With PBE, we obtain for BiYO2Te (space group I4mm) a hole effective mass mh* harmonically averaged over directions of 0.368 m_0.

Calculations on YIn5N6 (space group P2/m) with PBE (remark: doubtful: it includes the strain energy of another functional's geometry) yield a formation energy from the elements of 0.0 eV/atom.

With SevenNet-0+D3(BJ) (machine-learned potential), we obtain for Sn2PtS5Se (space group Cm) (under biaxial strain of +3% in the (100) plane) a volume per atom of 22 Å³ per atom.

Calculations on beta-tridymite SiO2 (space group P63/mmc) with revPBE+D3(BJ) yield a calculated energy gap of 6.3 eV. As measured, SiO2 (quartz, P3121) has a band gap of 9.0 eV (approximate).

Calculations on GeSi2C3 (space group P63mc) with PBE yield a lowest ω_opt(Γ) (< 0 if imaginary) of 102.6 cm-1, an average electronic part of the relative permittivity of 7.415, a n∞ (orientational average) of 2.723 and a Δn (ne − no) of 0.052.

Calculations on TiSi2O6 (space group C2) with PBEsol yield a calculated Eg (direct) of 4.321 eV.

With LDA, we obtain for Y3Sc2In3N8 (space group Cm) a calculated energy gap of 1.1 eV.

With PBE, we obtain for Ge5SiN8 (space group Pm) (ε_[001] = -1%, uniaxial) a calculated Eg (direct) of 2.317 eV.

With LDA, we obtain for MgZnO2 (space group P-4m2) a volume per atom of 12 Å³ per atom.

Calculations on In2CS (space group R3m) with PET-MAD-S 1.6 (machine-learned potential) yield a lowest ω_opt(Γ) (< 0 if imaginary) of 70.20 cm-1.

With LDA, we obtain for IrCo (space group R-3m) (ε_[11-20] = +2.4%, uniaxial) a unit-cell parameter c of 12.27 Å, a ρ_calc of 16.98 g/cm^3, an average nearest-neighbour interatomic distance of 2.546 Å, a shortest Ir–X distance (X in the first shell) of 2.546 Å, a maximum first-shell Ir–neighbour separation r_max of 2.675 Å and an average Poisson strain of -0.573 %.

With r²SCAN, we obtain for W5Mo2C7 (space group Cm) (ε_[001] = +3.6%, uniaxial) a mean density of states in a window of roughly ±0.4 eV centred on EF of 0.164 states/eV per atom, an elastic strain energy of 26.40 meV per atom and a uniaxial stress σ (positive in tension) of 21.97 GPa.

With PBE, we obtain for TaNbP2 (space group Pmm2) (ε_[010] = -0.8%, uniaxial) (remark: doubtful) an average Fermi velocity of 3.422 10⁵ m/s.

Calculations on Rb2NiTe2 (space group Immm) (+2% uniaxial strain along [010]) with r2SCAN+rVV10 yield an elastic strain energy of 1.333 meV per atom and a uniaxial stress σ (positive in tension) of 0.645 GPa.

Calculations on IrAgCdSn (space group P21) (under biaxial strain of -0.8% in the (100) plane) with revPBE yield a mean density of states in a window of roughly ±0.2 eV centred on EF of 0.251 states/eV per atom.

Calculations on MgZn2O3 (space group Imm2) with HSE06@PBE yield a calculated energy gap of 3.3 eV. In experiments on MgZn2O3 (alloy, P63mc), the band gap is 3.99 eV (film, optical transmission).

Calculations on tetragonal barium titanate (ε_[001] = +2.4%, uniaxial) with PBE yield a calculated Eg (direct) of 2.423 eV. Experiment gives unstrained BaTiO3 (P4mm) a smallest direct gap of 3.05 eV (298 K, optical absorption).

With GW (G0W0@PBE), we obtain for PbSnBr6 (space group P312) a calculated Eg (direct) of 3.556 eV.

With PBEsol, we obtain for MgSiCSe (space group R3m) a lowest ω_opt(Γ) (< 0 if imaginary) of 109.9 cm-1.

With HSE06@PBE, we obtain for Ge3N4 (germanium nitride) (space group P31c) a calculated energy gap of 3.7 eV.

Calculations on LiFe6Ga4 (space group R-3m) (-4.5% biaxial strain in the (0001) plane, other dimensions held) with PBEsol yield a mean density of states in a window of roughly ±0.4 eV centred on EF of 0.565 states/eV per atom, a near-EF spin polarization of -14.33 %, a highest spin magnetic moment among all atomic sites of 1.836 Bohr magnetons and a mean in-plane stress (negative in compression) of -24.48 GPa.

Calculations on Cd6ZnSeTe6 (space group Cm) with PBEsol (remark: doubtful: it includes the strain energy of another functional's geometry) yield a formation energy from the elements of -0.4 eV/atom.

Calculations on InBNAs (space group P3m1) with LDA yield a GH of 70.07 GPa, an aggregate Young's modulus Y (VRH) of 177.6 GPa, a C11 of 235.7 GPa, a C12 of 71.50 GPa, a C13 of 50.39 GPa and a C33 of 337.9 GPa.

With PW91, we obtain for PtPdSi (space group F-43m) a mean density of states in a window of roughly ±0.2 eV centred on EF of 0.484 states/eV per atom and an average Fermi velocity of 6.168 10⁵ m/s.

With PBEsol, we obtain for MgZnAsF (space group P3m1) a volume per atom of 20 Å³ per atom.

Calculations on Sb2AlP2As (space group P3m1) with PBE yield a formation energy from the elements of 0.0 eV/atom.

With rev-vdW-DF2, we obtain for WMoO6 (space group Pm) (under biaxial strain of +2% in the (001) plane) a volume per atom of 13 Å³ per atom.

Calculations on CuGaSTe (space group R3m) (ε_[0001] = -2%, uniaxial) with PBEsol yield a unit cell dimension a of 3.986 Å, a unit-cell parameter c of 19.20 Å, a ρ_calc of 5.525 g/cm^3, an average nearest-neighbour interatomic distance of 2.337 Å, a maximum first-shell S–neighbour separation r_max of 2.321 Å and an average Poisson strain of 0.429 %.

Calculations on chalcopyrite copper gallium diselenide (space group I-42d) (ε_[110] = -1%, uniaxial) with MACE-MPA-0 (machine-learned potential) yield a volume per atom of 23 Å³ per atom. Measurements on unstrained CuGaSe2 (I-42d) find a volume of 21.76 Å³/atom (293 K, diffraction).

Calculations on TaVC2 (space group P-6m2) (under uniaxial strain of +2% in the [0001] direction, other dimensions fixed) with MS2 yield a calculated energy gap of 0.0 eV.

Calculations on YScAs2 (space group P4/mmm) with MACE-MPA-0 (machine-learned potential) yield a volume per atom of 23 Å³ per atom.

Calculations on AlB2N3 (space group Imm2) with PBE+D3(BJ) yield a calculated Eg (direct) of 3.318 eV.